Simulation summary

DFT-r2SCAN run on tetragonal Cs2CeI4Cl2 (I4/mmm, tetragonal) finished: cell volume per atom = 44.4 Å^3/atom
DFT-PBE run on hexagonal BaTe (P6_3/mmc, hexagonal) finished: cell volume per atom = 44.4 Å^3/atom [expt.: BaTe (Fm-3m): volume = 42.62 Å³/atom (diffraction)]
DFT-r2SCAN run on orthorhombic Re4Os2BeB2 (Pbcn, orthorhombic) finished: bulk modulus B_0 = 373 GPa
DFT-r2SCAN run on TaV3Fe2B4 (Amm2) finished: modulus of rigidity = 190 GPa, Young's modulus E = 459 GPa
DFT-r2SCAN run on TiV2BeGe (I4/mmm) finished: modulus of rigidity = 77 GPa, Young's modulus E = 199 GPa
RPBE run on triclinic Ba3Ge7S17 (P1, triclinic), compare: mixture finished: volume V from the Hammer–Hansen–Nørskov functional (RPBE) = 32.07 Å^3/atom, RPBE formation energy = -0.706 eV per atom
DFT-HSE06 run on Li3AsO4 (Pmn21) finished: cell volume per atom = 10.4 Å^3/atom
DFT-HSE06 run on tetragonal Cs2ZnPdF6 (I4/mmm, tetragonal) finished: theoretical VBM–CBM gap = 3.46 eV
DFT-PBE run on hexagonal Sc7As3 (P6_3mc, hexagonal) finished: ΔE_f = -0.88 eV per atom
DFT-HSE06 run on half-Heusler LiMgBi finished: theoretical VBM–CBM gap = 0.71 eV [expt.: band gap = 0.4 eV (antifluorite type)]
r2SCAN+rVV10 run on CsClO4·H2O (P21) finished: ΔE_f = -0.87 eV per atom
DFT-PBE run on orthorhombic Mg2OTe (Pna2_1, orthorhombic) finished: ΔE_f = -1.66 eV per atom